DFT results

r2SCAN+U predicts that Mn₂F₅ in P4/n has a volume of 13 Å³/atom.
r2SCAN+rVV10 gives PtGa2Br8 in C2/m a volume of 31 Å³/atom.
r2SCAN+rVV10 predicts that MgWTe₂Cl₂ in P3m1 has a volume of 24 Å³/atom.
r2SCAN meta-GGA gives RbNi3O6 in C2/m a volume of 14 Å³/atom.
r2SCAN meta-GGA gives Cs₂TlSrBr₅ in P2₁ a volume of 39 Å³/atom.
r2SCAN meta-GGA gives barite-type EuSO₄ a volume of 13 Å³/atom.
r2SCAN+rVV10 predicts that CsAgSi2Te4 in P2/m has a volume of 36 Å³/atom.
HSEsol predicts that MgInPTe in I2₁2₁2₁ has a volume of 29 Å³/atom.
r2SCAN+rVV10 predicts that CuFeO(AsO₄) in C2/c has a volume of 12 Å³/atom.
r2SCAN+rVV10 gives (H₃O)UO₂(PO₄) in P2₁/c a volume of 13 Å³/atom.
r2SCAN+U+rVV10 gives rhombohedral LaNiO₃ a volume of 11 Å³/atom. Experimentally, it has a volume of 11.30 Å³/atom (diffraction).
r2SCAN+rVV10 predicts that CsOH·4H₂O in P1 has a volume of 9 Å³/atom.